## Zr3Co2Cu (P4/mmm)
EAM (force field) results
remark: without LO-TO splitting
highest-frequency Γ mode without LO–TO splitting: 225 cm-1

## K2Ag3Br5 (C2/m)
SevenNet-l3i5+D3(BJ) (machine-learned potential) results
remark: without LO-TO splitting
highest-frequency Γ mode without LO–TO splitting: 158 cm-1

## CrMnAl (I4mm)
PBEsol results
remark: without LO-TO splitting
highest-frequency Γ mode without LO–TO splitting: 429 cm-1

## RuAl2B2 (P4/mbm)
SevenNet-0 (machine-learned potential) results
remark: without LO-TO splitting
highest-frequency Γ mode without LO–TO splitting: 874 cm-1

## Sc4SnC2Se (P-6m2)
PET-OMat-S (machine-learned potential) results
remark: without LO-TO splitting
highest-frequency Γ mode without LO–TO splitting: 537 cm-1

## In7GaAs4P4 (Pm)
PET-OMat-S (machine-learned potential) results
remark: without LO-TO splitting
highest-frequency Γ mode without LO–TO splitting: 314 cm-1

## In3P2Sb (I4/mmm)
PBEsol results
remark: without LO-TO splitting
highest-frequency Γ mode without LO–TO splitting: 243 cm-1
measured: In3P2Sb (alloy, F-43m): highest zone-centre phonon 295 cm⁻¹ (film, room-temperature Raman scattering)

## Y2Ga2Ge2N (I4/mmm)
PET-OMAD-S (machine-learned potential) results
remark: without LO-TO splitting
highest-frequency Γ mode without LO–TO splitting: 493 cm-1

## HoSb2O4I (P4/mmm)
MACE-MPA-0 (machine-learned potential) results
remark: without LO-TO splitting
highest-frequency Γ mode without LO–TO splitting: 510 cm-1

## Au4Ni (I4/mmm)
EAM (force field) results
remark: without LO-TO splitting
highest-frequency Γ mode without LO–TO splitting: 193 cm-1

## MgSc2ZrO (P4/mmm)
MACE-MPA-0 (machine-learned potential) results
remark: without LO-TO splitting
highest-frequency Γ mode without LO–TO splitting: 400 cm-1

## Cs2TiWN4 (I-4)
PBEsol0+SOC results
remark: without LO-TO splitting
highest-frequency Γ mode without LO–TO splitting: 1139 cm-1